Computed values

## Mg$_6$RhPt (space group C2/m), neutral Pt antisite on the Mg site (Pt$_{Mg}$) (4-fold site), periodic cell with 32 atoms
GGA-PBEsol results
density of states within about 0.4 eV of the Fermi energy: 0.351 states/eV per atom

## PtNiAl$_2$ (space group I$\bar{4}$m2), neutral Al antisite on the Pt site (Al$_{Pt}$), pure-element reservoirs, 36-atom supercell
r²SCAN results
E$_f$: 1.64 eV

## V$_4$Mo(0001) surface (space group R$\bar{3}$m), 17.4 Å thick
r2SCAN+SOC results
work function Φ: 3.83 eV

## Mg$_3$SiGe (space group Pmc2$_1$)
HSE03 results
density of states within about 0.4 eV of the Fermi energy: 0.239 states/eV per atom

## NbSn2ReSe8 (space group Cm)
rev-vdW-DF2 results
crystallographic density D$_x$: 6.718 g/cm^3
average nearest-neighbour interatomic distance: 2.593 Å
length of lattice vector a: 12.25 Å
length of lattice vector b: 3.520 Å
c lattice constant: 13.46 Å
conventional unit cell angle β: 101.9 degrees

## RhAu$_2$Zn$_3$(110) surface (space group P4/mmm), 6.4 Å thick
LDA results
work function Φ: 4.93 eV

## Pt$_5$Ge$_2$(100) surface (space group C2/c), 10.7 Å thick
HISS results
computed E$_{gap}$: 0.00 eV

## Ti$_2$Se(100) surface (space group C2/m), 13.7 Å thick
r2SCAN+SOC results
computed E$_{gap}$: 0.00 eV

## LiGaO2 (space group I-42d), (110) surface, 7.9 Å film
HISS results
computed E$_{gap}$: 5.27 eV
experiment: bulk LiGaO2 (Pna21): band gap = 5.6 eV (powder, optical band gap)

## Au3Sn4, (100) film, about 8 Å thick (on the ordered crystal's own axes), with Ge for the outermost Sn
HSE results
computed E$_{gap}$: 0.00 eV

## Li$_2$SnS$_2$Se (space group Cmc2$_1$)
GGA-PBEsol results
harmonic mean of the directional hole effective masses: 0.682 mₑ

## InGaSe$_3$ (space group Cc)
SOGGA results
remark: doubtful: it includes the strain energy of another functional's geometry
E$_f$: -0.48 eV/atom

## CoTi2Si2 (space group P4/mbm), neutral Ti vacancy, 30-atom cell
GGA-PBEsol results
density of states within about 0.4 eV of the Fermi energy: 0.612 states/eV per atom

## Ta2Mo2Se5Te3 (space group P1), neutral Mo vacancy (site 1 of 2), 24-atom cell
rev-vdW-DF2 results
density of states within about 0.4 eV of the Fermi energy: 0.602 states/eV per atom

## InAl2As3 (space group Cmc21)
GGA-PBEsol results
E$_f$: -0.35 eV/atom

## LaZnNiGe$_2$ (space group I$\bar{4}$m2)
GGA-PBEsol results
density of states within about 0.2 eV of the Fermi energy: 0.289 states/eV per atom
G$_H$: 48.60 GPa
E$_{Hill}$: 126.5 GPa
single-crystal elastic constant C11: 186.1 GPa
single-crystal elastic constant C12: 56.61 GPa
single-crystal elastic constant C13: 75.06 GPa